## CaPd3V4O12 (Im-3)
r2SCAN results
E_f: -2.0 eV per atom

## Mn2FeGaN (C2/m), (11-2) face
r2SCAN results
E_surf: 1.7 J/m^2

## ScZr5N4 (C2/m)
PBEsol results
modulus of elasticity in shear: 93 GPa
E: 239 GPa

## FeB-type thorium monosilicide
r2SCAN+rVV10 results
net magnetization: 0.0 μB per atom

## Y2Ti3O8Cl2 (Pbcn)
HSE06 results
calculated energy gap: 4.5 eV

## Sc5Si6 (Cmmm), (131) face
r2SCAN results
E_surf: 1.2 J/m^2

## WCo7 (P-6m2)
r2SCAN results
Wulff shape elongation: 1
equilibrium morphology flatness: 1.01
area fraction of the dominant facet family in the Wulff shape: 36 %
mean specific surface energy of the Wulff polyhedron: 2.55 J/m^2
formation energy E_f of 5 nm NPs: 0.384 eV per atom
Wulff shape sphericity Ψ: 0.95

## U2Ru5In (Pbam), (041) surface
r2SCAN results
E_surf: 1.5 J/m^2

## Sc7Hf28PN35 (R3), non-spin-polarized
r2SCAN results
E_f: -1.9 eV per atom

## RbSr3Pt8 (R3m)
r2SCAN results
net magnetization: 0.0 μB per atom

## HfPt8 (I4/mmm), (211) surface
r2SCAN results
E_surf: 2.1 J/m^2

## Nb6RuZn (P4/mmm)
r2SCAN results
ρ: 8.83 g/cc
E_compound − E_competing phases: 119 meV per atom
E_coh per atom: 5.86 eV per atom
density of states at the Fermi level: 1.00 per eV per atom

## KMg2Au3 (Cmcm)
r2SCAN results
ρ: 7.78 g/cc
E_compound − E_competing phases: 68 meV per atom
E_coh per atom: 2.87 eV per atom
density of states at the Fermi level: 0.24 per eV per atom

## Ti16C (P-3m1), no spin
r2SCAN results
mean atomic volume: 17 Å^3/atom

## PbMg11Zn24O36 (Fmm2)
r2SCANh results
calculated E_gap with SO coupling: 2.10 eV
ρ: 5.07 g/cc
E_compound − E_competing phases: 66 meV per atom

## Ba3Nb2O7 (I4/mmm)
r2SCAN+rVV10 results
ρ: 6.55 g/cc
E_compound − E_competing phases: -4 meV per atom
E_coh per atom: 6.46 eV per atom
density of states at the Fermi level: 0.22 per eV per atom

## In4AsP3 (Amm2)
HSE06 results
mean atomic volume: 26 Å^3/atom

## Pd6S (P4/mmm)
r2SCAN results
bulk modulus K: 167 GPa

## rock-salt SrSe (Fm-3m)
evGW0 results
calculated energy gap: 4.2 eV
expt.: band gap = 3.81 eV (NaCl type, single crystal, 2 K, indirect, X conduction band to Gamma valence band)

## D03 triiron silicide
OFR2 results
mean atomic volume: 11 Å^3/atom
expt.: volume = 11.24 Å³/atom (diffraction)

## Y2Al (Pnma)
r2SCAN results
Wulff shape elongation: 1.04
equilibrium morphology flatness: 1.016
area fraction of the dominant facet family in the Wulff shape: 21 %
mean specific surface energy of the Wulff polyhedron: 1.17 J/m^2
formation energy E_f of 5 nm NPs: -0.090 eV per atom
Wulff shape sphericity Ψ: 0.96

## Ag8Sn3WTe4S8 (Cm)
r2SCAN+rVV10 results
modulus of elasticity in shear: 12 GPa
E: 33 GPa

## Ta2W4Mo (R-3m)
r2SCAN results
bulk modulus K: 279 GPa

## kesterite CZTSe (I-4), (123) face
r2SCAN+rVV10 results
E_surf: 0.6 J/m^2

## PbMg7Zn56O64 (Cm)
r2SCAN results
net magnetization: 0.0 μB per atom

## Fe7Al12 (P-1), (011) face
r2SCAN results
E_surf: 1.8 J/m^2

## PtSi64 (R-3m), (10-11) face
r2SCAN results
E_surf: 1.4 J/m^2

## ZrTiInN (P6_3mc)
HSE06 results
mean atomic volume: 16 Å^3/atom

## Ca2Ni3O8 (C2/m)
r2SCAN+U results
Wulff shape elongation: 1.26
equilibrium morphology flatness: 1.174
area fraction of the dominant facet family in the Wulff shape: 46 %
mean specific surface energy of the Wulff polyhedron: 1.31 J/m^2
formation energy E_f of 5 nm NPs: -1.470 eV per atom
Wulff shape sphericity Ψ: 0.90

## Ca3Pd2 (R-3)
r2SCAN results
mean atomic volume: 26 Å^3/atom

## (NO2)8Sb7(AsF6)F42 (Immm)
HSE06 results
calculated energy gap: 5.6 eV

## CaLaMgTaO6 (Pc), (001) surface
r2SCAN results
E_surf: 1.4 J/m^2